Computed values

GaIn$_{5}$Se$_{6}$ (Cm); PBE+D3(BJ); cell parameter a 6.920 Å; unit-cell edge length b 11.98 Å; unit cell dimension c 8.558 Å; ρ$_{calc}$ 5.431 g cm⁻³; mean NN distance 2.598 Å; β (conventional cell) 105.6 °
InSe, 2D sheet; DFT (PBE); cell parameter a 4.111 Å; unit-cell edge length b 5.991 Å; mean NN distance 2.687 Å; vertical distance between the top and bottom atoms 3.390 Å; average distance from Se to its 3 nearest neighbors 2.700 Å
KNa2AsO4 (I-42m); DFT (r2SCAN); cell parameter a 5.728 Å; unit cell dimension c 7.247 Å
NaGe$_{2}$N$_{3}$ (Cmc2$_{1}$), O substitutional on N (O$_\text{N}$) (4-fold site), sublattice concentration 1/18; DFT (PBE); cell parameter a 10.01 Å; unit-cell edge length b 5.881 Å; unit cell dimension c 5.227 Å; average of the 2 shortest interatomic distances from the doping site 1.895 Å; lattice volume change on a per-atom basis 1.731 %
Sn$_{3}$Si$_{3}$N$_{8}$ (Pm), Al substitutional on Si (Al$_\text{Si}$) (site 2 of 3), sublattice concentration 1/6; DFT (r2SCAN); cell parameter a 8.226 Å; unit-cell edge length b 3.160 Å; unit cell dimension c 8.361 Å; average of the 4 shortest interatomic distances from the doping site 1.905 Å; lattice volume change on a per-atom basis 1.901 %
MoTe$_{2}$, 2D sheet; DFT (PBE); cell parameter a 3.545 Å; vertical distance between the top and bottom atoms 3.613 Å
In2SeS (P-6m2), Te substituting for Se, 1 in 8; PBE+D3(BJ); cell parameter a 3.960 Å; unit cell dimension c 16.60 Å; average of the 3 shortest interatomic distances from the doping site 2.791 Å; lattice volume change on a per-atom basis 1.415 %
SrZnPF (P4/nmm); DFT (PBE); cell parameter a 4.045 Å; unit cell dimension c 9.072 Å; ρ$_{calc}$ 4.541 g cm⁻³; mean NN distance 2.493 Å; minimum atomic pair distance r$_{min}$ 2.486 Å; vs measured: a = 4.032, c = 9.011 Å (diffraction)
AlIn$_{2}$As$_{2}$Sb (P3m1); DFT (PBEsol); cell parameter a 4.330 Å; unit cell dimension c 10.56 Å
ZnHg$_{3}$MgTe$_{5}$ (Imm2); DFT (PBEsol); cell parameter a 4.543 Å; unit-cell edge length b 4.544 Å; unit cell dimension c 31.92 Å; ρ$_{calc}$ 6.701 g cm⁻³; mean NN distance 2.758 Å; minimum atomic pair distance r$_{min}$ 2.667 Å
Ca2Zn2S3Se (P3m1); DFT (PBE); cell parameter a 4.165 Å; unit cell dimension c 13.98 Å; ρ$_{calc}$ 3.053 g cm⁻³; mean NN distance 2.512 Å; minimum atomic pair distance r$_{min}$ 2.348 Å
WMoO6 (Pmn21); rev-vdW-DF2; cell parameter a 3.739 Å; unit-cell edge length b 14.19 Å; unit cell dimension c 3.842 Å; ρ$_{calc}$ 6.124 g cm⁻³; mean NN distance 1.788 Å; mean spacing of neighbouring layers 7.094 Å
Al$_{3}$Zr (C2/m), Hf substitutional on Zr (Hf$_\text{Zr}$), sublattice concentration 1/8; DFT (r2SCAN); cell parameter a 5.651 Å; unit-cell edge length b 5.652 Å; unit cell dimension c 9.061 Å; average of the 12 shortest interatomic distances from the doping site 2.893 Å; lattice volume change on a per-atom basis -0.285 %
MoWS$_{3}$Se (Cm); PBE+D3(BJ); cell parameter a 12.37 Å; unit-cell edge length b 3.188 Å; unit cell dimension c 5.514 Å; ρ$_{calc}$ 7.029 g cm⁻³; mean NN distance 2.421 Å; β (conventional cell) 98.56 °
MnCdTe$_{2}$ (Cm); DFT (PBEsol); cell parameter a 7.693 Å; unit-cell edge length b 4.509 Å; unit cell dimension c 7.733 Å
Zn$_{2}$Cd$_{5}$SSe$_{6}$ (R3m); DFT (r2SCAN); cell parameter a 4.207 Å; unit cell dimension c 72.75 Å
Sn3CdSeTe3 (Pmmm); DFT (PBEsol); cell parameter a 4.343 Å; unit-cell edge length b 6.150 Å; unit cell dimension c 8.587 Å; ρ$_{calc}$ 6.736 g cm⁻³; mean NN distance 3.011 Å; average distance from Sn to its 6 nearest neighbors 3.077 Å
GeSi$_{5}$C$_{5}$Sn (P3m1), B substitutional on C (B$_\text{C}$) (site 2 of 5), 20% B doping; DFT (PBE); cell parameter a 3.246 Å; unit cell dimension c 17.14 Å; average of the 4 shortest interatomic distances from the doping site 2.130 Å; lattice volume change on a per-atom basis 1.946 %
Tl$_{6}$Sb$_{5}$Bi (P$\bar{4}$m2); DFT (PBE); cell parameter a 4.825 Å; unit cell dimension c 20.53 Å
Ga$_{3}$InSe$_{4}$ (P3m1); PBE+D3(BJ); cell parameter a 3.831 Å; unit cell dimension c 16.18 Å
ZrHf$_{3}$S$_{3}$Se$_{5}$ (P3m1), Bi substitutional on Hf (Bi$_\text{Hf}$) (site 3 of 3), sublattice concentration 1/9; PBE+D3(BJ); cell parameter a 3.700 Å; unit cell dimension c 23.91 Å; average of the 6 shortest interatomic distances from the doping site 2.814 Å; lattice volume change on a per-atom basis 1.802 %
GeIn$_{3}$SbSe$_{7}$ (P3m1); rVV10; cell parameter a 4.078 Å; unit cell dimension c 22.05 Å
VNbC (P3m1); DFT (PBEsol); cell parameter a 2.999 Å; unit cell dimension c 4.718 Å
Rb$_{2}$GeS$_{3}$ (C2/m), N substitutional on S (N$_\text{S}$) (6-fold site), 16.7% N doping; DFT (PBE); cell parameter a 13.28 Å; unit-cell edge length b 6.950 Å; unit cell dimension c 9.743 Å; average nearest-neighbor distance at the doped site 1.815 Å; lattice volume change on a per-atom basis -5.488 %
VAlSe$_{2}$Te$_{2}$ (Pm); PBE+D3(BJ); cell parameter a 5.928 Å; unit-cell edge length b 3.487 Å; unit cell dimension c 6.618 Å; ρ$_{calc}$ 5.961 g cm⁻³; mean NN distance 2.549 Å; β (conventional cell) 90.86 °
SiSn (P63/mmc); DFT (PBEsol); cell parameter a 4.234 Å; unit cell dimension c 13.79 Å; ρ$_{calc}$ 4.554 g cm⁻³; mean NN distance 2.467 Å; closest contact distance among atoms other than hydrogen 2.342 Å
Pb$_{2}$SO, 2D sheet; DFT (PBE) (remark: doubtful); cell parameter a 4.614 Å
Co$_{2}$Fe$_{3}$Mn$_{3}$ (P$\bar{4}$m2), Ag substitutional on Mn (Ag$_\text{Mn}$) (next to 4 Fe and 4 Mn), sublattice concentration 1/12; DFT (PBEsol) (remark: doubtful); cell parameter a 3.995 Å; unit cell dimension c 5.648 Å; average of the 8 shortest interatomic distances from the doping site 2.530 Å; lattice volume change on a per-atom basis 2.679 %
AlGaSb$_{2}$ (R3m), Cd substitutional on Al (Cd$_\text{Al}$), sublattice concentration 1/7; DFT (PBEsol); cell parameter a 4.335 Å; unit cell dimension c 21.42 Å; average of the 4 shortest interatomic distances from the doping site 2.741 Å; lattice volume change on a per-atom basis 0.764 %
Mo2SSeTe2 (P3m1), antimony-for-tellurium substitution (site 2 of 2), doped with 12.5% antimony; PBE+D3(BJ); cell parameter a 3.318 Å; unit cell dimension c 13.16 Å; average of the 3 shortest interatomic distances from the doping site 2.775 Å; lattice volume change on a per-atom basis -0.828 %
TiZrHfN$_{3}$ (P3m1), Nb substitutional on Ti (Nb$_\text{Ti}$), sublattice concentration 1/4; DFT (r2SCAN); cell parameter a 3.169 Å; unit cell dimension c 7.700 Å; average of the 6 shortest interatomic distances from the doping site 2.235 Å; lattice volume change on a per-atom basis 0.796 %
Zr$_{2}$HfN$_{3}$ (P$\bar{3}$m1); DFT (PBEsol); cell parameter a 3.203 Å; unit cell dimension c 7.867 Å; ρ$_{calc}$ 9.573 g cm⁻³; mean NN distance 2.251 Å; minimum atomic pair distance r$_{min}$ 2.237 Å